compound, space group, system, theory, remark, result, observed
smithsonite (ZnCO3), R-3c, -, GGA-PBEsol, -, lattice constant a 4.665 Å; lattice constant c 14.88 Å; density 4.454 g/cm³; mean distance to the nearest neighbour 1.456 Å; shortest distance from C to its first shell of neighbours 1.293 Å; longest distance from C to its first shell of neighbours 1.293 Å, "a = 4.66, c = 14.99 Å (smithsonite), density 4.4 g/cm³ (hexagonal, 293 K)"
Ru6Rh7Co, P3m1, -, GGA-PBE, -, volume 13.7 Å³ per atom, -
In2AlSb3, P-3m1, -, r²SCAN, -, density of states within about 0.2 eV of the Fermi level 0.560 states/eV per atom; shear modulus (Hill average) 16.35 GPa; Young's modulus (Hill average) 44.81 GPa; elastic constant C11 77.57 GPa; elastic constant C12 45.60 GPa; elastic constant C13 50.64 GPa, -
hexagonal RuWCN, "P-6m2, No. 187", -, PW91, -, density of states within about 0.2 eV of the Fermi level 0.659 states/eV per atom, -
orthorhombic YSc2InN4, "Cccm, No. 66", -, PW91, doubtful: it includes the strain energy of another functional's geometry, energy relative to the I4/mmm order -30.49 meV/atom, -
WSe3, P-421m, -, RPBE, -, calculated smallest direct gap 0.956 eV, -
SiSn, F-43m, -, r²SCAN, -, density 4.475 g/cm³; mean distance to the nearest neighbour 2.606 Å; lattice constant a 6.017 Å; shortest distance from Sn to another atom 2.606 Å, -
pyrite-type platinum diantimonide, -, "(001) biaxial strain, ε = +2%", GGA-PBE, -, volume 24.1 Å³ per atom, unstrained PtSb2 (Pa-3): volume 22.28 Å³/atom (diffraction)
trigonal GaBP2, "P3m1, No. 156", -, SCAN, -, volume 15.9 Å³ per atom, -
hexagonal PbMnS3, "P63mc, No. 186", -, GGA-PBEsol, doubtful: it includes the strain energy of another functional's geometry, energy of formation -0.41 eV per atom, -
monoclinic WMoSe4, "P21/m, No. 11", +2.4% axial strain in the [100] direction, LDA, -, volume 20.3 Å³ per atom, -
tetragonal Pt6SnSi, "P4/mmm, No. 123", at a pressure of 1.5 GPa, GGA-PBEsol, -, lattice constant a 3.936 Å; lattice constant c 7.831 Å; density 18.03 g/cm³; mean distance to the nearest neighbour 2.722 Å; mean distance from the Sn site to its 12 nearest neighbours 2.829 Å, -
Sr4MgZr3O10, I-4m2, -, CHGNet 0.3.0 (machine-learned potential), without LO-TO splitting, top optical phonon 714 cm⁻¹, -
ε-FeSi-type nickel monosilicide, -, +4.5% axial strain in the [110] direction, r²SCAN, -, density of states within about 0.2 eV of the Fermi level 0.288 states/eV per atom, -
PtGe2, P6/mmm, -, GGA-PBE, -, volume 17.4 Å³ per atom, PtGe2 (Pnnm): volume 17.39 Å³/atom (diffraction)
orthorhombic MgHg2Zn2S5, "Imm2, No. 44", -, HSE06@PBE, -, calculated smallest direct gap 2.024 eV, -
GeSi5, P3m1, at 1 GPa, PET-MAD-S 1.6 (machine-learned potential), without LO-TO splitting, top optical phonon 509 cm⁻¹, -
SrRuO3, I4/mcm, +1.2% uniaxial strain along [100], GGA-PBEsol, -, volume 12.0 Å³ per atom, unstrained SrRuO3 (Pnma): volume 12.08 Å³/atom (diffraction)
CdBiO2Cl, P21/m, +1% uniaxial strain along [001], MACE-MPA-0+D3(BJ) (machine-learned potential), -, "energy relative to the unstrained cell 0.441 meV/atom; uniaxial stress, positive in tension 0.733 GPa", -
trigonal AuAg3In4, "P3m1, No. 156", "uniaxial ε_[0001] = +2.4%, ε_⊥ = 0", GGA-PBEsol, -, calculated band gap 0.00 eV, -
cubic nickel disilicide, "Fm-3m, No. 225", -, LDA, -, energy of formation -0.45 eV per atom, formation enthalpy -85.8 kJ/mol
cubic aluminum nitride, "Fm-3m, No. 225", -, GGA-PBE, -, volume 8.4 Å³ per atom, AlN (P63mc): volume 10.43 Å³/atom (diffraction)
rhombohedral Ru2Co2NiSi10, "R3m, No. 160", -0.75% axial strain in the [0001] direction, GGA-PBE, -, volume 13.8 Å³ per atom, -
orthorhombic TiNbN2, "Pmm2, No. 25", -, rSCAN, -, density of states within about 0.2 eV of the Fermi level 0.589 states/eV per atom; mean Fermi velocity 2.867 10⁵ m/s, -